* Ba2IrBiO6 in P-1, triclinic: GAM (remark: doubtful: it includes the strain energy of another functional's geometry) ΔH_f -1.44 eV/atom
* AuCd-type MoIr: r²SCAN lattice parameter along the a axis 4.435 Å, unit-cell parameter b 2.764 Å, c-axis lattice parameter 4.826 Å, density 16.18 g cm⁻³, ⟨d_NN⟩ 2.716 Å, mean Ir–neighbor distance (12 nearest neighbors) 2.758 Å [experiment: a = 4.429, b = 2.752, c = 4.804 Å (polycrystal, X-ray powder diffraction, on the paper's own axes)]
* L12 TbTl3, point defect Y_Tb, with 25% yttrium: r²SCAN (remark: not the ground state) density of electronic states g(E) within roughly 0.4 eV on either side of the Fermi level 1.157 states/eV per atom, spin polarization P close to the Fermi level -60.68 %, total magnetization of the cell 17.78 μB, maximum atom-resolved spin moment 5.921 μB
* Ba3CaRu4O12 in Amm2: MS-PBEl (remark: doubtful) magnetic moment per atom 0.39 Bohr magnetons per atom
* Nb2Mo3S7Se3, neutral Nb-on-Se antisite (site 2 of 3) in a sheet, 30-atom cell, from the pure elements: r²SCAN+D3(BJ) defect formation energy 3.21 eV
* LiAg3Cl4 in I-42m, tetragonal: r²SCAN0 onset energy of strong light absorption (abs. coeff. 10/μm) 6.347 eV, spectral reflectance at 589 nm 6.984 %, optical constant n at 589 nm 1.718, 589 nm extinction coefficient 0.000, optical constant n at 193 nm 1.940, 193 nm extinction coefficient 0.163
* In3AlAsSb3 in C2, neutral Al interstitial, 48-atom cell, from the pure elements: r²SCAN (remark: doubtful) defect formation energy 2.23 eV
* TiRuRhZn, film, in (110) orientation,, slab thickness of about 8 Å: vdW-DF-cx density of electronic states g(E) within roughly 0.2 eV on either side of the Fermi level 0.620 states/eV per atom
* Co2PtNi in P4/mmm, tetragonal: r²SCAN density of electronic states g(E) within roughly 0.4 eV on either side of the Fermi level 0.796 states/eV per atom, spin polarization P close to the Fermi level -65.70 %, maximum atom-resolved spin moment 2.096 μB
* MgPtGa3 in I4mm, tetragonal, (1 0 0)-oriented surface, 7.6 Å thick layer: WC calculated E_gap 0.00 eV
* Y2RuCo, film, in (110) orientation,, thickness ≈ 7 Å, Fe substituted for the outermost Co: r²SCAN work function φ 3.75 eV
* MgZnO2 in Pmma, (100) surface, 10.6 Å film: vdW-DF2 CBM depth below vacuum 3.30 eV
* ordered Rb1.5K0.5ZnSn in Pm, monoclinic, point defect Sr_Rb (site 3 of 3), 1/12 substitution: PET-OMat-S+D3(BJ) (machine-learned potential) substitution energy E_sub -0.23 eV
* ZrRuRhGa in F-43m, (110) surface, 4.4 Å film: SCAN+rVV10 work function φ 4.26 eV
* La2GaN3 in C2/c, monoclinic: r²SCAN+D3(BJ)-ATM calculated maximum gap around the Fermi energy 2.079 eV, calculated E_LUMO − E_HOMO 2.079 eV
* D88 Zr5Si3, point defect Bi_Zr (8-fold site), with 10% bismuth: HISS density of electronic states g(E) within roughly 0.4 eV on either side of the Fermi level 0.484 states/eV per atom
* Zr2RhPt3Si4 in P-4m2, neutral Rh vacancy, 40-atom cell, from the pure elements: r²SCAN defect formation energy 2.38 eV
* Ta4NbMo2C7 in Cm, neutral Mo-on-Ta antisite (site 3 of 4), 42-atom cell, from the pure elements: r²SCAN+SOC defect formation energy 1.44 eV
* ordered Ag2HgSi0.5Ge0.5Se2Te2 in C2, monoclinic: HSE ΔH_mix relative to Ag2HgGeSe2Te2 (C2) and Ag2HgSiSe2Te2 (C2) 0.774 meV per atom
* ordered MgSiP0.5As1.5 in C2, monoclinic, point defect Ge_P, 1/4 substitution: r²SCAN substitution energy E_sub 1.88 eV
* lanthanum scandium oxide in P-6m2, hexagonal, (11-20)-oriented surface, 8.9 Å thick layer: HISS VBM depth below vacuum 6.08 eV
* AgSe2O5 in P-1, triclinic, neutral point defect V_O (site 5 of 5), 32-site supercell, all Δμ = 0 relative to the elemental phases: MACE-MPA-0+D3(BJ) (machine-learned potential) (remark: doubtful: it relaxed to a cell whose proportions differ from the given one's by over 8%) defect formation energy 1.59 eV
* SrInAlS4 in P4/nbm: vdW-DF atomic volume 27.2 A^3/atom
* YbHg3 in P63/mmc, (0001) surface, 9.9 Å film: mBEEF work function φ 4.02 eV